Calculated properties

DFT-LDA run on ZrSnS2Se2 in Pm, sheet, 2 layers finished: vacuum work function = 6.12 eV
PW91 run on ordered Hf0.5Zr0.5Si in P21/m, monoclinic, (0 1 0) face, 3.8 Å film finished: vacuum work function = 3.73 eV
DFT-LDA run on TiVC2 in R-3m, (10-10) surface, 4.3 Å film finished: vacuum work function = 4.28 eV
DFT (PBE) run on titanium monosulfide in P-6m2, hexagonal, (11-20) face, 11.3 Å film finished: vacuum work function = 3.52 eV
DFT (r2SCAN) run on AuCu3Sn4 in P-3m1, trigonal, (10-10) face, 7.2 Å film finished: vacuum work function = 4.33 eV
DFT (PBE) run on hafnium monosilicide, (001) film, about 8 Å thick, with Pt for the outermost Hf finished: vacuum work function = 4.82 eV
DFT (PBE) run on TaCo2Ag in Fm-3m, (110) surface, 4.3 Å film finished: vacuum work function = 4.63 eV
DFT-LDA run on graphite (carbon) in P63/mmc, hexagonal, sheet, 2 layers (remark: doubtful) finished: vacuum work function = 4.67 eV; vs experimental value: C (graphene, P63/mmc): work function 4.31 eV (monolayer, film, 300 K, scanning Kelvin probe microscopy with gold-calibrated tip)
PW91 run on titanium in P6/mmm, hexagonal, (11-20) face, 6.8 Å film finished: vacuum work function = 3.75 eV; vs experimental value: Ti (phase not stated): work function 4.16 eV (thermal work function, thermionic)
DFT (PBE) run on Ti4O5 in I4/m, (100) surface, 6.6 Å film finished: vacuum work function = 2.33 eV
DFT (PBEsol) run on Al3In in I4/mmm, (100) surface, 6.3 Å film finished: vacuum work function = 4.39 eV
PBE+D3(BJ) run on 3R-niobium disulfide, sheet, 4 layers finished: vacuum work function = 6.11 eV
PBEsol+SOC run on TaMoTe2Se2, sheet finished: vacuum work function = 4.96 eV
DFT (PBEsol) run on PtPdSi2 in P21/m, monoclinic, (0 1 0) face, 5.4 Å film finished: vacuum work function = 4.67 eV
DFT (PBE) run on NiCoAl in F-43m, cubic, (1 1 0) face, 5.8 Å film finished: vacuum work function = 4.62 eV
DFT (PBE) run on Y2BNBr2, C_{N} in a sheet, 1 in 4 (remark: doubtful) finished: vacuum work function = 4.58 eV
PW91 run on AuSn4, (001) film, about 10 Å thick finished: vacuum work function = 4.34 eV
DFT (PBE) run on FePd in R-3m, (11-20) surface, 5.4 Å film finished: vacuum work function = 4.43 eV
DFT (PBE) run on Ti2CuAl in Pmmm, orthorhombic, (1 1 0) face, 9.3 Å film finished: vacuum work function = 4.29 eV
DFT (PBE) run on Hf2RuNi in Fm-3m, cubic, (1 1 0) face, 11.4 Å film finished: vacuum work function = 4.04 eV
DFT (r2SCAN) run on TiCo2Hg in Fm-3m, (110) surface, 4.3 Å film finished: vacuum work function = 4.38 eV
rSCAN run on MoNi in P4/mmm, tetragonal, (1 1 0) face, 9.2 Å film finished: vacuum work function = 4.40 eV
DFT (PBEsol) run on CsMn2P2 in I4/mmm, tetragonal, (1 0 1) face, 10.9 Å film finished: vacuum work function = 3.83 eV
DFT (PBE) run on CdNi3O4, sheet finished: vacuum work function = 4.49 eV
DFT (PBE) run on Ti2Pd3 in Cmcm, orthorhombic, (0 0 1) face, 6.8 Å film (remark: doubtful: the cells may differ in a second way, such as a distortion that only some of them made, so their differences needn't come from the stated change) finished: vacuum work function = 4.02 eV
DFT (PBEsol) run on SnGeSb2Te5 in Cm, monoclinic, (0 1 0) face, 9.3 Å film finished: vacuum work function = 4.64 eV
DFT-LDA run on Ti2CTe2 in I4/mmm, sheet, 2 layers finished: vacuum work function = 4.80 eV
r2SCAN+rVV10+SOC run on LaCo2Ge2 in I4/mmm, (100) surface, 8.0 Å film finished: vacuum work function = 4.14 eV
LDA+SOC run on copper aluminum diselenide in Amm2, orthorhombic, sheet, 3 layers (remark: doubtful) finished: vacuum work function = 4.72 eV
DFT-LDA run on FeNiB2 in Pmn21, orthorhombic, (0 1 0) face, 15.3 Å film (remark: doubtful) finished: vacuum work function = 4.53 eV
DFT (PBEsol) run on TiPtSi in Pnma, orthorhombic, (0 1 0) face, 3.8 Å film finished: vacuum work function = 4.33 eV
vdW-DF-cx run on NbWSi4 in Cmmm, orthorhombic, (1 0 0) face, 9.1 Å film finished: vacuum work function = 4.08 eV